DFT results

ordered Ge₀.₅Si₀.₅ (space group #166) (temperature: 300) was studied in Boltzmann equation in the hybrid HSE06, where its directionally averaged HSE06 κL at 300 K equals 91.1 W/m·K, its phonon thermal conductivity κph in the direction where it is lowest, from the Boltzmann equation with HSE06 at 300 K equals 83.68 W/m·K, its max-to-min anisotropy ratio of the phonon thermal conductivity at 300 K from HSE06 BTE calculations equals 1.13, its HSE06 mean relative line width of the phonon modes at 300 K from the Peierls-Boltzmann equation equals 0.33 % and its coherence (tunnelling) conductivity normalised to total κL at 300 K (HSE06 + BTE) equals 0.13 %. (NH₄)₃Pb₃BiTe₄F₄ (space group #160) was studied in HSE06, where its calculated direct band gap equals 1.49 eV. ordered Zr₀.₇₅Ti₀.₂₅O₂ (space group #121) was studied in HSE06 (remark: without LO-TO splitting), where its highest-frequency Γ mode without LO–TO splitting equals 764 cm-1. Within r2SCAN, Pd₇AuGe (space group #44) is found to have an average volume per atom of 15.2 Å^3/atom. L12 Ag₃In was studied in r²SCAN+rVV10, where its K0 equals 101 GPa. Within r2SCAN, Pd₂Ga₂Al (space group #164) is found to have a root-mean-square band velocity at EF of 9.52 10⁵ m/s, a plasma frequency ωp along a of 6.15 eV, an ωp (E ∥ b) of 6.15 eV and a plasma energy along the c direction of 5.20 eV. AlSbO3 (space group R-3) was studied in r2SCAN, where its highest Γ-point phonon frequency without LO–TO splitting equals 782 cm-1, its position of the strongest Raman peak between 120 and 400 cm⁻¹ equals 199 cm-1, its scattering efficiency S of the strongest band at Raman shifts from 120 to 400 cm⁻¹ equals 174.8 10⁻⁹ per cm and steradian, its area of the most intense Raman band in the 120–400 cm⁻¹ range as a percentage of the full-spectrum area equals 23 % and its differential Raman cross-section per unit volume summed over all non-LO lines between 120 and 400 cm⁻¹ equals 287.7 10⁻⁹ per cm and steradian. Within r²SCAN with the coupling to phonons, V₃BeN (space group #63) (spin-orbit: if heavy) is found to have a γ (r2SCAN, with SOC correction if any) of 8.08 mJ/(mol K²). Si₇C₉ (space group #156) was studied in r²SCAN+rVV10, where its magnetization M equals 0.00 μB per atom. In the lab, V2O5 (Pmmn) shows a smallest direct gap of 2.3 eV (powder, diffuse reflectance). V₂O₅ (divanadium pentoxide) (space group #85) was studied in HSE06, where its calculated direct band gap equals 2.56 eV. Within r2SCAN, VS₂ (vanadium(IV) sulfide) (space group #119) is found to have an average volume per atom of 18.3 Å^3/atom. Co3NiSi8 (space group Pm-3m) was studied in r2SCAN, where its λ × mean-squared phonon energy from r2SCAN (SOC correction included, if any) equals 368 meV² and its logarithmic moment ω_log of the Eliashberg spectral function at the r2SCAN level, after any spin-orbit correction equals 28.7 meV. Within HSE06, Li₂ScZrSb₈O₁₅N (space group #5) is found to have a calculated band-gap energy of 3.09 eV. Within r2SCAN, Li₅MgZnAs₃ (space group #156) is found to have a magnetization M of 0.00 μB per atom. Within the Boltzmann equation for a metal (on r²SCAN's electron-phonon coupling, with PBEsol's spin-orbit correction), La3Bi2Te3 (space group I4/mmm) is found to have an electron mean free path λ at 300 K (r2SCAN, with any SOC correction) of 11.7 nm, a r2SCAN electron-phonon resistivity at 300 K, SOC-corrected where applicable of 27.51 μΩ·cm, a line resistivity at 8 nm linewidth and 300 K (square cross-section, r2SCAN with any spin-orbit coupling correction) of 46.8 μΩ·cm, an electron Drude lifetime τD at T = 300 K from r2SCAN, with spin–orbit correction if any of 12.2 fs, a resistivity anisotropy ρ_max/ρ_min of 112.66 and an electrical resistivity due to phonon scattering at 300 K along the least resistive direction of 18.42 μΩ·cm. In experiments on Ca2(BO3)Cl (P21/c), the volume is 14.96 Å³/atom (diffraction). Within r2SCAN, Ca₂(BO₃)Cl (space group #14) is found to have an average volume per atom of 14.9 Å^3/atom.